Simulation summary

Sn₂CrTe₂F₂ (No. 115), ε_biax = +3% in the (001) plane by DFT (PBEsol) (remark: not the ground state) -> net magnetic moment 0.00 μB per atom
Cu₂SO₃ (No. 14) by r2SCAN meta-GGA -> shortest distance from S to its first shell of neighbours 1.520 Å, longest distance from S to its first shell of neighbours 1.537 Å
Pt₈Ni (No. 139) by HSE06 hybrid DFT -> density of states within about 0.2 eV of the Fermi level 0.604 states/eV per atom, spin polarisation near the Fermi level -8.36 %, largest spin moment on one atom 1.458 μB
Au₂CdGeS₄ (No. 31) by r2SCAN meta-GGA (remark: doubtful) -> hole mass (harmonic mean over directions) 0.737 m_e
HfZrMo₄O₁₆ (No. 5), ε_biax = +0.5% in the (001) plane by r2SCAN meta-GGA -> computed smallest direct gap 3.354 eV
SrTiIrAl (F-43m) by DFT (PBEsol) -> shear modulus (Hill average) 11.64 GPa, Young's modulus (Hill average) 33.78 GPa, elastic constant C11 168.9 GPa, elastic constant C12 88.45 GPa, elastic constant C44 3.30 GPa
Ti₂FeIr (No. 123) by WC -> formation energy -0.66 eV per atom
Ag₂LiSbSe₄ (No. 121) by DFT (PBEsol) -> volume 26.4 Å³ per atom
Mo3Ir2Cu3 (R32) by DFT (PBEsol) -> volume 13.8 Å³ per atom
Mn₂CrGeS₆ (No. 146) by DFT (PBEsol) -> volume 15.6 Å³ per atom
Ba₆Re₂N₆O (No. 148) by DFT (PBEsol) (remark: doubtful) -> density of states within about 0.4 eV of the Fermi level 0.495 states/eV per atom
ZrTaNb (No. 156), ε_biax = -3.6% in the (0001) plane by r2SCAN meta-GGA -> computed band gap 0.00 eV
full-Heusler MnIr₂Si by PBEsol+SOC -> density of states within about 0.2 eV of the Fermi level 0.614 states/eV per atom, largest spin moment on one atom 3.569 μB, largest orbital moment on one atom, in size 0.057 μB, mean Fermi velocity 2.365 10⁵ m/s
SnS (I4/mmm) by MACE-MPA-0 (machine-learned potential) -> volume 28.2 Å³ per atom [experiment: SnS (Pnma): volume 24.54 Å³/atom (diffraction)]
CsRbCa₂Sb₂ (No. 99) by HSE06 hybrid DFT -> volume 42.7 Å³ per atom
MgTaRh2 (Fm-3m) by LDA (VWN) -> density of states within about 0.2 eV of the Fermi level 0.774 states/eV per atom, mean Fermi velocity 3.066 10⁵ m/s